DFT results

rev-vdW-DF2 run on FePTe3 (space group No. 148) finished: enthalpy of formation = -0.04 eV/atom
GGA-PBE run on Si2CSn (space group I-42d) (remark: doubtful: it includes the strain energy of another functional's geometry) finished: enthalpy of formation = 0.34 eV/atom
optB88-vdW run on PtSnSe4 (space group No. 10) (remark: doubtful: it includes the strain energy of another functional's geometry) finished: enthalpy of formation = -0.37 eV/atom
PBE+D3(BJ) run on Ge3SnSi2N8 (space group No. 166) (remark: doubtful: it includes the strain energy of another functional's geometry) finished: enthalpy of formation = -0.33 eV/atom
GGA-PBEsol run on Zn3CdS2O2 (space group No. 38) finished: enthalpy of formation = -1.00 eV/atom
MACE-MPA-0 (machine-learned potential) run on BaZrO3 (space group Imma) finished: enthalpy of formation = -3.38 eV/atom; vs measured: BaZrO3 (Pm-3m): formation enthalpy -1780 kJ/mol (298 K, Barin's thermochemical tables)
GGA-PBE run on BaZrAl4SiGe3 (space group Pm) finished: enthalpy of formation = -0.22 eV/atom
GGA-PBE run on ZrHfSr2S2O4 (space group No. 87) (remark: doubtful: it includes the strain energy of another functional's geometry) finished: enthalpy of formation = -2.71 eV/atom
GGA-PBEsol run on Co6VTiN2 (space group No. 225) finished: enthalpy of formation = -0.17 eV/atom
r²SCAN run on Ga2Sc2Mg (space group No. 127) finished: enthalpy of formation = -0.58 eV/atom
PET-OMat-S (machine-learned potential) run on CuAl (space group No. 123) finished: enthalpy of formation = -0.17 eV/atom; vs measured: CuAl (C2/m): formation enthalpy -9.8 kcal/mol (298 K)
rSCAN run on SnSi4Ge5 (space group I-4) (remark: doubtful: it includes the strain energy of another functional's geometry) finished: enthalpy of formation = 0.04 eV/atom